Simulation summary

## rock-salt BaSe (Fm-3m)
SevenNet-l3i5 (machine-learned potential) results
E<sub>f</sub>: -2.06 eV per atom
lab value: formation enthalpy -89 kcal/mol (298.15 K)

## In<sub>4</sub>Te<sub>2</sub>SeS (P3m1), neutral S<sub>Se</sub> defect, 32-atom cell, from the pure elements
MACE-MPA-0 (machine-learned potential) results
remark: doubtful: it includes the strain energy of another functional's geometry
formation energy: 0.01 eV

## GaCuSeTe (I2<sub>1</sub>2<sub>1</sub>2<sub>1</sub>), Sb<sub>Se</sub> defect, 1 in 8
DFT-LDA results
a: 5.723 Å
cell length b: 5.735 Å
c-axis length: 11.49 Å
⟨d<sub>NN</sub>⟩ (dopant site, 4-fold coordination): 2.518 Å
change in average atomic volume: 1.180 %

## CuPt-ordered In<sub>2</sub>PAs, Pb<sub>In</sub> defect (next to 3 As and 1 P), 1 in 14
PBE+D3 results
remark: doubtful: it includes the strain energy of another functional's geometry
ΔE<sub>sub</sub>: 0.88 eV

## stishovite (SiO2) (P42/mnm), (100) surface, 8.4 Å film
HSE06@PBE results
theoretical minimum direct energy gap: 6.743 eV
lab value: bulk SiO2 (P42/mnm): optical gap 8.75 eV (single crystal, 290 K, optical absorption threshold)

## InBiBr<sub>6</sub>, neutral v<sub>Bi</sub> defect in a sheet, under +2.4% of biaxial strain in its plane, 32-atom cell
PBE+D3 results
total spin moment m<sub>s</sub> of the cell: 3 Bohr magnetons
maximum site-projected spin moment: 0.504 Bohr magnetons

## MoSSe, As<sub>S</sub> defect in a sheet, 25% As
DFT (PBE) results
remark: doubtful
total spin moment m<sub>s</sub> of the cell: 0.002 Bohr magnetons
maximum site-projected spin moment: 0.000 Bohr magnetons

## L12 FeNi3 (Pm-3m)
DFT (PBEsol) results
magnetic moment per atom: 1.17 μ_B/atom
lab value: saturation moment per atom 1.2 μB (Cu3Au type, ordered, approximate)

## Ni<sub>3</sub>Mn, slab cut parallel to the (111) plane, about 8 Å thick, with Pt for the outermost Ni
DFT (PBEsol) results
N(E) within ~0.2 eV of E<sub>F</sub>: 2.169 states/eV per atom

## Cu<sub>3</sub>AgO<sub>2</sub>, slab cut parallel to the (0001) plane, about 12 Å thick (on the ordered crystal's own axes)
DFT (PBE) results
remark: doubtful
thickness d from the bottommost to the topmost atom: 11.27 Å

## LiAsSe2 (C2/m), (110) surface, 5.4 Å film
r2SCAN meta-GGA results
γ<sub>surf</sub>: 0.13 J/m^2

## LuLaO<sub>3</sub> (P3m1)
DFT (PBE) results
average volume per atom: 14.7 Å^3/atom

## Li<sub>4</sub>PH (I4<sub>1</sub>/a)
r2SCAN meta-GGA results
average volume per atom: 14.2 Å^3/atom

## HgCdS<sub>2</sub>(11-20) surface (R3m), 6.2 Å film
DFT (PBEsol) results
⟨d<sub>NN</sub>⟩: 2.472 Å
extent of the slab's atomic coordinates along the surface normal: 4.473 Å
shortest nearest-neighbor distance: 2.440 Å

## cubic GaAs(110) surface, 22.0 Å film
revPBE results
theoretical minimum direct energy gap: 0.821 eV
lab value: bulk GaAs (sphalerite, F-43m): band gap 1.43 eV (at Γ)

## Si<sub>6</sub>Sn<sub>3</sub>Ge<sub>2</sub>C (P3)
r2SCAN meta-GGA results
average volume per atom: 21.6 Å^3/atom